Simulation summary

## orthorhombic Rh₃PdGa₂ (space group No. 26)
r2SCAN meta-GGA results
remark: metallic, and in good metals electrons carry most of the heat
bulk over shear modulus: 2.89
longitudinal sound speed: 5.27 km/s
transverse sound speed: 2.56 km/s
mean sound speed: 2.88 km/s
Debye temperature: 357 K
minimum lattice thermal conductivity: 1.0 W/(m K)

## orthorhombic TiNi (space group No. 62)
r2SCAN meta-GGA results
permittivity at 633 nm (ε1): 2.7
permittivity at 633 nm (ε2): 21

## RbNi(SeO4)2 (space group R-3)
r2SCAN+U results
volume: 14.8 Å³ per atom

## monoclinic CuMgP₂O₇ (space group No. 5)
r2SCAN+U results
energy of formation: -2.38 eV per atom

## orthorhombic ScAu₅Zn₆ (space group No. 71)
r2SCAN meta-GGA results
reflectance (450 nm): 69 %
reflectance (550 nm): 73 %
reflectance (633 nm): 70 %
reflectance (650 nm): 70 %

## tetragonal Y₃Ga (space group No. 82)
r2SCAN meta-GGA results
calculated band gap: 0.00 eV

## rhombohedral Hf₂V₃Fe (space group No. 166)
r2SCAN meta-GGA results
sizes of spin moments (with spin-orbit coupling, V): 0.43 μB
sizes of spin moments (with spin-orbit coupling, Fe): 1.53 μB
net spin moment (with spin-orbit coupling): 0.41 μB per formula unit

## tetragonal MoMnNi₂ (space group No. 139)
r2SCAN meta-GGA results
volume: 12.2 Å³ per atom

## orthorhombic RaNp₂F₁₁ (space group No. 72)
r2SCAN+U results
site moments (Np): 2.17 μB

## C7H8Br2Pd (space group Pnma)
r2SCAN with spin–orbit coupling results
valence spin splitting: 0.00 meV
valence spin splitting coefficient α: 0.00 eV Å
conduction spin splitting: 0.00 meV
conduction spin splitting coefficient α: 0.00 eV Å

## monoclinic Na₃Cd₂RuO₆ (space group No. 12)
r2SCAN meta-GGA results
field gradient Vzz (Cd): 6.24 ×10²¹ V/m²
field gradient's asymmetry (Cd): 0.25
field gradient Vzz (Ru): -2.28 ×10²¹ V/m²
field gradient's asymmetry (Ru): 0.30
quadrupole coupling size (Ru): 25.4 MHz
highest NQR line (Ru): 7.48 MHz

## monoclinic SrZnC (space group No. 12)
r2SCAN meta-GGA results
states at the Fermi level: 0.40 per eV per atom

## orthorhombic K₂ZnTe₂ (space group No. 72)
HSE06 hybrid DFT results
calculated band gap: 2.89 eV
expt.: band gap = 3.0 eV (powder, optical)

## orthorhombic Sc₃Pd₄In₄ (space group No. 71)
r2SCAN meta-GGA results
reflectance (450 nm): 45 %
reflectance (550 nm): 54 %
reflectance (633 nm): 60 %
reflectance (650 nm): 61 %

## double perovskite LiSm₂IrO₆
HSE06 hybrid DFT results
remark: 4f moments left out
sizes of the largest moments within atomic spheres (Ir): 0.89 μB
sizes of the largest moments within atomic spheres (O): 0.18 μB

## monoclinic Na₂LiCrF₆ (space group No. 14)
r2SCAN+U results
mean Bader charge (Na): 0.91 e
mean Bader charge (Li): 0.92 e
mean Bader charge (Cr): 2.04 e
mean Bader charge (F): -0.80 e